First-principles data

Formula & Symmetry & Case & Theory & Result & experiment \\
\hline
Zr$_{3}$Ni$_{4}$Si$_{3}$Ge & Imm2, #44 & biaxially strained by -2% in the (001) plane & r2SCAN & a 3.786 Å; lattice parameter b 12.51 Å; lattice parameter c 6.490 Å; ρ$_{calc}$ 7.189 g/cm^3; mean distance to the closest neighbouring atom 2.426 Å; minimum first-shell coordination distance d$_{min}$ of Ge 2.370 Å & - \\
Mn$_{6}$FeGaN$_{2}$ & Fm-3m, #225 & - & PBEsol & a 7.346 Å; ρ$_{calc}$ 8.098 g/cm^3; mean distance to the closest neighbouring atom 1.989 Å & - \\
Fe$_{3}$AlGe$_{2}$ & P6/mmm, #191 & nonmagnetic calculation & PBEsol & a 4.956 Å; lattice parameter c 3.845 Å; ρ$_{calc}$ 6.898 g/cm^3; mean distance to the closest neighbouring atom 2.410 Å & - \\
LaHI$_{2}$ & R3m, #160 & - & rVV10 & a 4.249 Å; lattice parameter c 23.34 Å; ρ$_{calc}$ 5.376 g/cm^3; mean distance to the closest neighbouring atom 2.880 Å & - \\
Pb$_{2}$SnTi$_{3}$O$_{9}$ & P4/mmm, #123 & - & r2SCAN & a 3.933 Å; lattice parameter c 11.80 Å; ρ$_{calc}$ 7.467 g/cm^3; mean distance to the closest neighbouring atom 2.126 Å; minimum first-shell coordination distance d$_{min}$ of Ti 1.953 Å; largest Ti–ligand distance in the first coordination shell 1.974 Å & - \\
Pb$_{2}$Zr$_{3}$O$_{8}$ & C2/m, #12 & biaxially strained by +1.5% in the (010) plane & HSE06 & a 12.79 Å; lattice parameter b 6.414 Å; lattice parameter c 5.626 Å; ρ$_{calc}$ 6.259 g/cm^3; mean distance to the closest neighbouring atom 2.124 Å; minimum first-shell coordination distance d$_{min}$ of O 2.066 Å & - \\
Mn$_{3}$Co$_{3}$Ni$_{2}$ & Immm, #71 & biaxially strained by +3% in the (100) plane & PBEsol & a 2.802 Å; lattice parameter b 3.984 Å; lattice parameter c 15.87 Å; ρ$_{calc}$ 8.606 g/cm^3; mean distance to the closest neighbouring atom 2.417 Å; minimum first-shell coordination distance d$_{min}$ of Mn 2.403 Å & - \\
V$_{2}$MoO$_{8}$ & Cmm2, #35 & - & r2SCAN & a 3.655 Å; lattice parameter b 19.21 Å; lattice parameter c 4.072 Å; ρ$_{calc}$ 3.784 g/cm^3; mean distance to the closest neighbouring atom 1.729 Å & a = 3.62, b = 19.4, c = 4.13 Å (diffraction, on the paper's own axes) \\